First-principles data

1. moissanite-6H (SiC), Si-site Cd (Cd_Si) (site 3 of 3), 1 out of 24: DFT (r2SCAN) (remark: doubtful: the moment doesn't fit the electron count, so bands are partly filled on this k-mesh) computed maximum bandgap in the neighbourhood of the Fermi energy 1.050 eV, computed ε(lowest unoccupied) − ε(highest occupied) 0.000 eV [measured: undoped SiC (6H, P63mc): band gap = 3.02 eV]
2. trigonal Ga₃Al₃P₅Sb (No. 156), Al-site Zn (Zn_Al) (site 1 of 3), 1 out of 9: hybrid DFT (HSE06) computed maximum bandgap in the neighbourhood of the Fermi energy 0.452 eV, computed ε(lowest unoccupied) − ε(highest occupied) 0.000 eV
3. monoclinic Si₅C₇ (No. 6), Si-site Sn (Sn_Si) (site 5 of 5), 1 out of 20: r2SCAN+D3(BJ) computed maximum bandgap in the neighbourhood of the Fermi energy 0.736 eV, computed ε(lowest unoccupied) − ε(highest occupied) 0.736 eV
4. CaMnC2O6 (R-3), Bi substituting for Ca, 1 in 4: hybrid DFT (HSE06) computed maximum bandgap in the neighbourhood of the Fermi energy 2.828 eV, computed ε(lowest unoccupied) − ε(highest occupied) 0.737 eV, total spin moment per cell 19 μ_B, maximum local spin moment 4.614 μ_B
5. tetragonal Rb₂TeAt₆ (No. 87), neutral Te-on-At antisite (Te_At) (5-fold site), 36 atoms per supercell: DFT (r2SCAN) computed maximum bandgap in the neighbourhood of the Fermi energy 1.135 eV, computed ε(lowest unoccupied) − ε(highest occupied) 0.000 eV
6. trigonal sodium lithium zinc telluride (NaLiZnTe₂) (No. 156): ωB97X computed maximum bandgap in the neighbourhood of the Fermi energy 6.077 eV, computed ε(lowest unoccupied) − ε(highest occupied) 6.077 eV
7. cubic Ra₂ZnTeO₆ (No. 225), Zn-site Sb (Sb_Zn), 1 out of 4: hybrid DFT (HSE06) computed maximum bandgap in the neighbourhood of the Fermi energy 1.727 eV, computed ε(lowest unoccupied) − ε(highest occupied) 0.000 eV
8. InGa3BP5 (R3m): hybrid DFT (HSE06) computed maximum bandgap in the neighbourhood of the Fermi energy 0.893 eV, computed ε(lowest unoccupied) − ε(highest occupied) 0.893 eV
9. LaCuOTe (P4/nmm), neutral O vacancy, 32-atom cell: r2SCAN+D3(BJ) computed maximum bandgap in the neighbourhood of the Fermi energy 0.665 eV, computed ε(lowest unoccupied) − ε(highest occupied) 0.665 eV [measured: undoped LaCuOTe (P4/nmm): band gap = 2.31 eV (298 K, bulk sample)]
10. rhombohedral B₅P₂As₂Sb (No. 160): mBJ computed maximum bandgap in the neighbourhood of the Fermi energy 0.769 eV, computed ε(lowest unoccupied) − ε(highest occupied) 0.769 eV
11. Ga4Al2PAs5 (Pm): DD-RSH-CAM computed maximum bandgap in the neighbourhood of the Fermi energy 1.971 eV, computed ε(lowest unoccupied) − ε(highest occupied) 1.971 eV
12. Mg3HgZn4Te8 (P3m1), neutral Zn vacancy (site 1 of 4), 48-atom cell: HISS (remark: doubtful: the moment doesn't fit the electron count, so bands are partly filled on this k-mesh) computed maximum bandgap in the neighbourhood of the Fermi energy 1.606 eV, computed ε(lowest unoccupied) − ε(highest occupied) 0.000 eV, total spin moment per cell 1 μ_B, maximum local spin moment 0.300 μ_B
13. M'-YTaO₄, Ta-site Au (Au_Ta), 1 out of 4: hybrid DFT (HSE06) computed maximum bandgap in the neighbourhood of the Fermi energy 3.404 eV, computed ε(lowest unoccupied) − ε(highest occupied) 3.404 eV [measured: YTaO4 (P2/c): optical gap = 5.1 eV (at an unstated temperature, from absorption and luminescence, on a powder)]
14. orthorhombic barium calcium zinc telluride (BaCaZnTe₃) (No. 63), neutral Te monovacancy (V_Te) (5-fold site), 36 atoms per supercell: hybrid DFT (HSE06) computed maximum bandgap in the neighbourhood of the Fermi energy 1.879 eV, computed ε(lowest unoccupied) − ε(highest occupied) 1.879 eV
15. WTe2, sheet: HISS+SOC computed maximum bandgap in the neighbourhood of the Fermi energy 1.111 eV, computed ε(lowest unoccupied) − ε(highest occupied) 1.111 eV
16. rhombohedral magnesium cobalt tungsten oxide (Mg₂CoWO₆) (No. 146), neutral W monovacancy (V_W), 40 atoms per supercell: OFR2 (remark: doubtful) computed maximum bandgap in the neighbourhood of the Fermi energy 0.329 eV
17. Pb4CdS5 (I4): r2SCAN+SOC computed maximum bandgap in the neighbourhood of the Fermi energy 0.926 eV, computed ε(lowest unoccupied) − ε(highest occupied) 0.926 eV
18. orthorhombic magnesium zinc oxide (Mg₇ZnO₈) (No. 47), O-site P (P_O) (site 1 of 4), 1 out of 16: r2SCAN0 (remark: doubtful: a hybrid seldom loses a moment, so this one has probably kept a false state from its start) computed maximum bandgap in the neighbourhood of the Fermi energy 3.341 eV, computed ε(lowest unoccupied) − ε(highest occupied) 0.000 eV, total spin moment per cell 0.000 μ_B, maximum local spin moment 0.000 μ_B
19. monoclinic AuPO₄ (No. 15), Au-site Ge (Ge_Au), 1 out of 6: hybrid DFT (HSE06) computed maximum bandgap in the neighbourhood of the Fermi energy 1.987 eV, computed ε(lowest unoccupied) − ε(highest occupied) 1.987 eV, total spin moment per cell 1 μ_B, maximum local spin moment 0.615 μ_B
20. Na2InBiI6 (R3), neutral In-on-Na antisite (site 1 of 2), 40-atom cell: hybrid DFT (HSE06) computed maximum bandgap in the neighbourhood of the Fermi energy 2.067 eV, computed ε(lowest unoccupied) − ε(highest occupied) 2.067 eV
21. monoclinic Sr₂CaWO₆: hybrid DFT (HSE06) computed maximum bandgap in the neighbourhood of the Fermi energy 4.706 eV, computed ε(lowest unoccupied) − ε(highest occupied) 4.706 eV [measured: band gap = 3.51 eV (double perovskite, powder, optical gap quoted from earlier work)]
22. monoclinic InAl₃AsSb₃ (No. 6), Sb-site Si (Si_Sb) (next to 2 Al and 2 In), 1 out of 12: hybrid DFT (HSE06) computed maximum bandgap in the neighbourhood of the Fermi energy 0.704 eV, computed ε(lowest unoccupied) − ε(highest occupied) 0.000 eV
23. hexagonal Ga₂TeSe (No. 186), Te-site Bi (Bi_Te), doped at 1 in 8, biaxially strained by +0.8% in the (0001) plane: r2SCAN+rVV10 computed maximum bandgap in the neighbourhood of the Fermi energy 0.393 eV, computed ε(lowest unoccupied) − ε(highest occupied) 0.000 eV [measured: GaTe0.5Se0.5 (alloy, monoclinic, C2/m): band gap = 1.8 eV (nanostructure, photoluminescence)]
24. monoclinic SrAuSbTe₃ (No. 11): optB88-vdW computed maximum bandgap in the neighbourhood of the Fermi energy 0.260 eV, computed ε(lowest unoccupied) − ε(highest occupied) 0.260 eV